Q: What does MACE-MPA-0 (machine-learned potential) give for SrZrPd4Al4 in P4mm?
A: The bulk modulus is 92 GPa.

Task: estimate the DFT (PBEsol) result for TaN in P-62m.
Answer: bulk modulus 327 GPa
Experiment gives it a bulk modulus of 288 GPa (powder, synchrotron X-ray diffraction in a diamond anvil cell).

Task: estimate the SevenNet-0 (machine-learned potential) result for InGaAlP3 in Cm.
Answer: bulk modulus 73 GPa

Task: estimate the MACE-MPA-0 (machine-learned potential) result for CdZnSc4O8 in F-43m.
Answer: bulk modulus 144 GPa

Task: estimate the DFT (LDA) result for CuPt-ordered Ga2PAs in R3m.
Answer: bulk modulus 81 GPa

Q: What does PET-OMat-S (machine-learned potential) give for HgZn5S6 in Pm?
A: The bulk modulus is 65 GPa.

Q: What does PET-OMAD-S (machine-learned potential) give for InB3Sb4 in R3m?
A: The bulk modulus is 65 GPa.

Task: estimate the PET-MAD-S 1.6 (machine-learned potential) result for Mg3SSe2 in Imm2.
Answer: bulk modulus 50 GPa

Q: What does MACE-MPA-0 (machine-learned potential) give for Y4AgHg2Cd in R-3m?
A: The bulk modulus is 61 GPa.

Task: estimate the DFT (PBEsol) result for zirconium silicate in F-43m.
Answer: bulk modulus 107 GPa
Experiment gives ZrSiO4 (zircon, I41/amd) a bulk modulus of 223.9 GPa (298 K, adiabatic).

Task: estimate the LDA+SOC result for VRuSb in F-43m (on the lattice of NbRuSb).
Answer: bulk modulus 129 GPa

Q: What does PET-OMAD-S+D3(BJ) (machine-learned potential) give for InGa3Se4 in P3m1?
A: The bulk modulus is 37 GPa.

Task: estimate the PET-OMat-S (machine-learned potential) result for Mn3Co3Ga2N2 in Pmmm.
Answer: bulk modulus 165 GPa

Task: estimate the PET-OMat-S (machine-learned potential) result for Cu2PbZrTe4 in Pm.
Answer: bulk modulus 49 GPa

Task: estimate the DFT (PBEsol) result for rhombohedral KNbO3 in R3m.
Answer: bulk modulus 134 GPa
When KNbO3 (Amm2) is measured, the bulk modulus is 142 GPa (high-pressure X-ray diffraction).

Task: estimate the PET-OMAD-S (machine-learned potential) result for CsSr2AsI2 in P-6m2.
Answer: bulk modulus 21 GPa

Task: estimate the MACE-MPA-0 (machine-learned potential) result for Ba2SrPBi in P4/mmm.
Answer: bulk modulus 30 GPa

Q: What does EAM (force field) give for Fe2Pt3Ni3 in P4mm?
A: The bulk modulus is 187 GPa.

Q: What does DFT (PBEsol) give for HfTiCN in P4/mmm?
A: The bulk modulus is 277 GPa.

Task: estimate the GFN1-xTB (tight binding) result for Sn5Ge4C in R3m.
Answer: bulk modulus 68 GPa

Q: What does PET-OMAD-S (machine-learned potential) give for Lu2ScIn9 in P-3m1?
A: The bulk modulus is 62 GPa.

Task: estimate the MACE-MPA-0 (machine-learned potential) result for gallium phosphide in R-3m.
Answer: bulk modulus 84 GPa
Experimentally, GaP (F-43m) has a bulk modulus of 88.7 GPa.

Task: estimate the DFT (r2SCAN) result for Fe in Fm-3m (remark: doubtful).
Answer: bulk modulus 316 GPa
Measurements on Fe (Im-3m) find a bulk modulus of 170 GPa (293 K).

Q: What does DFT (PBE) give for SnPbSi6 in R3m?
A: The bulk modulus is 65 GPa.